Computed values

| crystal | symmetry | method | result | experimental value |
|---|---|---|---|---|
| Y2AgZn3Al4 | P-4m2 | r²SCAN | volume 18.6 Å^3/atom | - |
| rhombohedral CdMgSe2 | R3m | r2SCAN+rVV10 | G-modulus 15.6 GPa; Young modulus 42.5 GPa; ν 0.36; crystal density 4.50 g cm⁻³; bulk modulus under hydrostatic loading 52.1 GPa; universal elastic anisotropy (A_U) 1.3 | - |
| La2Cu3Zn6 | P-62m | r²SCAN | real permittivity ε′ at 633 nm -14; ε″(633 nm) 18 | - |
| AgAuZn | Cm | r²SCAN | DOS at E_F 0.27 per eV per atom | - |
| monoclinic BaNaSbS3 | P21/c | r2SCAN+rVV10 | ratio of bulk to shear moduli (K/G) 1.92; longitudinal elastic wave velocity (v_l) 3.86 km s⁻¹; speed of sound (transverse waves) 2.14 km s⁻¹; average sound velocity 2.38 km s⁻¹; characteristic Debye temperature Θ 237 K; κ_min 0.50 W/(m·K) | - |
| IrSe2F | P3m1 | r2SCAN+rVV10 | effective hole mass parallel to the ab plane 1.2 mₑ; effective hole mass along the crystallographic c axis 2.0 mₑ | - |
| rhombohedral Y3La5Sb8 | R-3m | HSE06 | theoretical E_g 0.00 eV | - |
| ZnCr2SnO6 | R3 | r2SCAN+U | mean Bader basin volume V_Bader of Zn 9.2 Å³; mean Bader basin volume V_Bader of Cr 7.8 Å³; mean Bader basin volume V_Bader of Sn 10.2 Å³; mean Bader basin volume V_Bader of O 11.7 Å³ | - |
| monoclinic Zn2Ag5F12 | C2/m | HSE06 | theoretical min. direct gap 1.50 eV | - |
| monoclinic potassium ytterbium tungstate | C2/c | r²SCAN | N_V (300 K) 2.9e+20 cm^-3; spacing between the uppermost valence band and the next one of like spin 0.00 eV; energy offset to the valence-band maximum of the other spin channel 0.25 eV | - |
| hexagonal Al2Ag3Sc | P63/mmc | r²SCAN | imaginary part of the interband dielectric function at 3 eV 12; imaginary part of the interband dielectric function at 5 eV 5.6 | - |
| HfRh4 | I4/m | r²SCAN | V_zz at the Hf nucleus 2.49 ×10²¹ V/m²; asymmetry parameter of the electric field gradient at Hf 0.00; Hf quadrupolar coupling constant C_Q (absolute value) 203 MHz; highest Hf NQR frequency 43.5 MHz; V_zz at the Rh nucleus 3.03 ×10²¹ V/m²; asymmetry parameter of the electric field gradient at Rh 0.71 | - |
| tetragonal PtYLa | P4/nmm | r²SCAN | La 5d PDOS per atom integrated over occupied states 2.3; La 5d-band center vs. E_F (occupied states) -1.45 eV; La 4f PDOS per atom integrated over occupied states 0.1; La 4f-band center vs. E_F (occupied states) -2.14 eV; Y 4d PDOS per atom integrated over occupied states 2.1; Y 4d-band center vs. E_F (occupied states) -2.08 eV | - |
| orthorhombic Bi2CaF11 | Ibam | r²SCAN | crystal density 5.01 g cm⁻³ | - |
| monoclinic ScMg2LiSe4 | P2/m | r²SCAN | volume 20.4 Å^3/atom | - |
| monoclinic Pd2BaAs2 | P21/m | HSE06 | theoretical E_g 0.00 eV | Pd2BaAs2 (P4/mmm): band gap = 0 eV (a metal, no gap) |